DFT results

compound	symmetry	method	average volume per atom [Å³ per atom]	observed
whewellite (CaC2O4·H2O)	-	r2SCAN+rVV10	10.7	volume 10.98 Å³/atom (293 K, diffraction)
TaV5C4	C2/m	DFT-r2SCAN	10.8	-
rhombohedral Ca2SnBr6	R-3m	r2SCAN+rVV10	32.7	-
orthorhombic Na2AgCuCl5	Cmc21	r2SCAN+U	23.2	-
trigonal SnGe2Te3	P-3m1	r2SCAN+rVV10	27.9	-
orthorhombic Rb2LiHgCl5	Cmc21	r2SCAN+rVV10	27.6	-
Cr3Nb5Se20	Pm	r2SCAN+rVV10	22.0	-
FePd4Pt3	Pmmn	DFT-r2SCAN	14.8	-
triclinic AgHgI2	P-1	r2SCAN+rVV10	33.8	-
rhombohedral Ag2TcI6	R-3	r2SCAN+rVV10	33.0	-
orthorhombic La5RhSn2	Pbam	DFT-r2SCAN	32.2	-
orthorhombic platinum(II) sulfate (PtSO4)	I222	r2SCAN+rVV10	13.3	-
tetragonal Ti4GaP	P4/mcc	DFT-r2SCAN	15.4	-
orthorhombic germylpotassium (KGeH3)	Pnma	DFT-r2SCAN	16.7	-
orthorhombic Au4In2Ga	Cmcm	DFT-r2SCAN	22.2	-
cubic BaSrAuAs	F-43m	r2SCAN+rVV10	29.1	-